DFT results

formula	symmetry	case	theory	theoretical smallest direct gap [eV]	expt.
BN (boron nitride)	-	isolated sheet, +1.5% biaxial strain in its plane	HSE06@PBE	6.011	-
tetragonal LaTaO4 (lanthanum tantalate)	P-4m2, No. 115	on the lattice of YTaO4	HSE06@PBE	3.495	-
tetragonal ordered Zr0.5Hf0.5O2	P-4m2, No. 115	+2% biaxial strain in the (001) plane	optB88-vdW	3.965	-
trigonal ordered GaSe0.75S0.25	P3m1, No. 156	+2.4% shear strain between [11-20] and [0001]	HSE06@PBE	1.742	-
triclinic Br7ClTaY	P1, No. 1	-	optB88-vdW	1.495	-
orthorhombic ordered Mo0.25W0.75S2	Imm2, No. 44	-3% biaxial strain in the (010) plane, other dimensions held	DFT-LDA	1.332	Mo0.25W0.75S2 (alloy, P63/mmc): optical gap 1.9 eV (1 layer, reflectance contrast at room temperature)
cubic ordered CaZr0.5Ti0.5O3	Fm-3m, No. 225	-	r2SCAN0	5.102	-
trigonal ordered In0.5Al0.5P	P3m1, No. 156	+2% uniaxial strain along [1-100]	DFT-LDA	1.041	In0.5Al0.5P (alloy, F-43m): smallest direct gap 2.69 eV (film, 5 K)
ordered InTe0.5Se0.5	-	isolated sheet	rSCAN	1.484	-
orthorhombic AlTaO4 (aluminum tantalate)	Cmmm, No. 65	at 6 GPa	GW (G₀W₀@PBE)	3.554	-
As2Ge3P4Si3	-	isolated sheet, +1% biaxial strain in its plane	HSE06@PBE	2.479	-
rhombohedral GeMg2O6Ti	R3, No. 146	-	B3LYP+D3(BJ)	5.160	-
monoclinic As4Ba3Sn2	P2_1/c, No. 14	+3.6% uniaxial strain along [001], other dimensions held	DFT-LDA	0.731	-
tetragonal ZrSe2 (zirconium diselenide)	P4_2/nmc, No. 137	-	mBJ	0.944	ZrSe2 (P-3m1): smallest direct gap 1.61 eV
tetragonal C4In4Th	I4/m, No. 87	-	hybrid DFT (HSE06)	1.135	-
tetragonal IMgS2Sc	I-4m2, No. 119	on the lattice of MgScSe2I	WC	1.947	-
LaScGeI2	-	sheet, on the lattice of LaYGeI2	HSE03	1.065	-
tetragonal AuKLi2O2	I4mm, No. 107	+1.5% uniaxial strain along [110]	mBJ	4.330	-
InGa2N3	R3	+1.2% biaxial strain in the (0001) plane	DFT (PBE)	0.660	-
orthorhombic CdPbSe2	Pmn2_1, No. 31	-	PBE0@PBE	2.061	-
rhombohedral ordered Sn0.5Si0.5O2	R-3m, No. 166	-	LAK	3.348	-
Ga5AlN6	Cm	-	HSE06@PBE	3.293	-
rutile hafnium oxide	P4_2/mnm, No. 136	-	DFT (PBEsol)	3.893	HfO2 (monoclinic, P21/c): smallest direct gap 5.61 eV (powder, 300 K, diffuse reflectance)
monoclinic ordered Hf0.25Zr0.75O2	Pm, No. 6	-	DFT (PBE)	4.301	-
monoclinic ordered Hf0.5Zr0.5SnSe4	C2, No. 5	-	DFT (PBEsol)	0.842	-
tetragonal ordered Si0.25Ge0.75	P-4m2, No. 115	+2.4% biaxial strain in the (001) plane	DFT-LDA	0.409	-
trigonal SnO2 (tin dioxide)	P3_221, No. 154	-	DFT (PBEsol)	1.830	SnO2 (rutile, P42/mnm): band gap 3.5 eV
monoclinic ordered MoS0.5SeTe0.5	P2_1/m, No. 11	-1.2% biaxial strain in the (001) plane	vdW-DF-cx	1.250	-
Sr2AlNbO6	P4/mmm	+0.75% uniaxial strain along [100]	rev-vdW-DF2	1.088	-
monoclinic AlGaInO6Sc	Cm, No. 8	-	DFT (r2SCAN)	3.051	-
hexagonal AlP (aluminum phosphide)	P6_3mc, No. 186	on the lattice of AlAs	DFT (PBEsol)	1.970	unstrained AlP (cubic, F-43m): smallest direct gap 3.6 eV (4.2 K, at Γ point)
InI3O9	P63	-	HSE03	4.347	-